{"compound": "PdCu2Zn3", "space_group": "P4/mmm", "method": "GGA-PBEsol", "atomic volume [Å³/atom]": 12.8}
{"compound": "cubic TiAl₃", "method": "r2SCAN-L", "atomic volume [Å³/atom]": 15.3}
{"compound": "Al₄InGaP₄As₂", "space_group": "Cm, No. 8", "method": "GFN1-xTB (tight binding)", "atomic volume [Å³/atom]": 22.3}
{"compound": "Cu2GaBSeS3", "space_group": "Cc", "method": "GGA-PBEsol", "atomic volume [Å³/atom]": 16.7}
{"compound": "CaAg₂In", "space_group": "P6₃/mmc, No. 194", "method": "r2SCAN+D4", "atomic volume [Å³/atom]": 22.4}
{"compound": "Sc₂SiTe", "space_group": "R-3m, No. 166", "method": "GGA-PBEsol", "atomic volume [Å³/atom]": 22.1}
{"compound": "Ti₂Pt₂Co₃Cu", "space_group": "Pm, No. 6", "method": "EAM (force field)", "atomic volume [Å³/atom]": 13.4}
{"compound": "Co₂AgAl₃", "space_group": "P4/mmm, No. 123", "method": "LDA", "atomic volume [Å³/atom]": 12.4}
{"compound": "In5ScN6", "space_group": "Pmm2", "method": "GFN1-xTB (tight binding)", "atomic volume [Å³/atom]": 14.6}
{"compound": "InSb₂Se", "space_group": "P-1, No. 2", "method": "r²SCAN", "atomic volume [Å³/atom]": 34.8}
{"compound": "Ag", "space_group": "Cmcm", "method": "EAM (force field)", "atomic volume [Å³/atom]": 17.2, "measured": "Ag (Fm-3m): volume 17.06 Å³/atom (diffraction)"}
{"compound": "CoNi₄Cu₂", "space_group": "C2/m, No. 12", "method": "PET-OMat-S (machine-learned potential)", "atomic volume [Å³/atom]": 11.0}